trigonal WMoTe4 [P-3m1] by LAK → calculated band-gap energy 0.83 eV
orthorhombic Ag3In5Sn3Sb [Amm2] by DFT-PBEsol → crystallographic density Dx 7.423 g/cm3, mean nearest-neighbour distance 2.858 Å, a 4.545 Å, b-axis length 9.886 Å, lattice constant c 13.70 Å, mean distance between the silver site and the 8 closest atoms 2.875 Å
HfVN2 [P4/mmm] by WC (remark: doubtful) → spin polarisation in the vicinity of the Fermi level 36.19 %, largest on-site spin moment 0.798 Bohr magnetons
L12 ScAl3 [Pm-3m] by DFT-PBE → V/N 17.3 Å^3/atom
monoclinic Sc5InN6 [P2/m], uniaxial [010] strain of +2% by DFT-PBE → V/N 11.9 Å^3/atom
tetragonal ZnV2O4 by DFT-r2SCAN → mean density of states in a window of roughly ±0.4 eV centred on EF 0.460 states/eV per atom, largest on-site spin moment 1.720 Bohr magnetons [experiment: ordered moment = 0.65 μB (for V, 1.8 K, neutron powder diffraction)]
trigonal HgZnSe2 [P3m1] by MACE-MPA-0 (machine-learned potential) → c44 14.19 GPa, polycrystalline Poisson's ratio ν (Hill average) 0.343, polycrystalline longitudinal sound velocity 3.242 km/s, transverse acoustic velocity vT in polycrystalline form 1.586 km/s, Debye temperature ΘD from the average sound velocity 176.5 K
Ge8SSe7 [Pm], +3% biaxial strain in the (001) plane by HSE06@PBE → calculated band-gap energy 1.39 eV
cadmium silicon phosphide chalcopyrite by HSE06@PBE → calculated band-gap energy 2.00 eV [experiment: band gap = 2.2 eV]
rhombohedral Ta2NbW2C5 [R-3m], at 10 GPa by DFT-PBEsol → a 3.084 Å, lattice constant c 37.84 Å, crystallographic density Dx 14.11 g/cm3, mean nearest-neighbour distance 2.170 Å
hexagonal WS2 (tungsten disulfide) [P63/mmc], (0001) in-plane biaxial strain of -1.5% by GFN1-xTB (tight binding) → energy difference ΔE with respect to the unstrained lattice 5.930 meV per atom, average in-plane normal stress (+ tensile, − compressive) -3.805 GPa
tetragonal CoCuAl3 [I4mm], (001) in-plane biaxial strain of -1% by DFT-PBEsol → V/N 12.8 Å^3/atom
tetragonal Ca5Fe2Cd [I4/mcm] by DFT-PBE → V/N 29.2 Å^3/atom
Co2PtCu4 [R3m], -3.6% biaxial strain in the (0001) plane, other dimensions held by MACE-MPA-0 (machine-learned potential) → energy difference ΔE with respect to the unstrained lattice 45.82 meV per atom, average in-plane normal stress (+ tensile, − compressive) -18.24 GPa
2H-silver indium oxide, under biaxial strain of -3% in the (0001) plane, other dimensions fixed by DFT-r2SCAN (remark: doubtful: the differences between the cells may be largely numerical noise or rounding) → electron band mass 0.31 m_e
orthorhombic VNbS4 [Cmmm], (001) in-plane biaxial strain of +2% by DFT-PBE → longest Nb bond length in the first coordination shell 2.560 Å, strain component in the direction normal to (001) -1.219 %
A15 Cr3Pt [Pm-3n], started as P42/mmc by DFT-PBEsol → heat of formation -0.03 eV/atom
In2Ga2PBi3 [Pmm2], on the lattice of In2Al2PBi3 by DFT-PBEsol → mean density of states in a window of roughly ±0.2 eV centred on EF 0.101 states/eV per atom
trigonal RuCoIrSi6 [P3m1] by PET-OMat-S (machine-learned potential) → Voigt–Reuss–Hill shear modulus 41.64 GPa, polycrystalline Young's modulus (Hill) 115.2 GPa, c11 212.4 GPa, c12 116.2 GPa, c13 157.3 GPa, c33 214.7 GPa
tetragonal Cs3BrI2 [I4/mmm], (001) in-plane biaxial strain of -2.25% by SevenNet-l3i5 (machine-learned potential) → energy difference ΔE with respect to the unstrained lattice 4.019 meV per atom, average in-plane normal stress (+ tensile, − compressive) -0.535 GPa
rhombohedral HfCrC2 [R-3m] by DFT-PBEsol → magnetic moment 0.36 Bohr magnetons per atom
Al2NP [P3m1] by MACE-MPA-0 (machine-learned potential) (remark: without LO-TO splitting) → top zone-centre optical mode 642 cm^-1
RuPdGe [P4/nmm] by DFT-r2SCAN → V/N 15.3 Å^3/atom
monoclinic CdZnV2O7 [C2], (001) in-plane biaxial strain of +2.25% by HSE03 → calculated band-gap energy 3.55 eV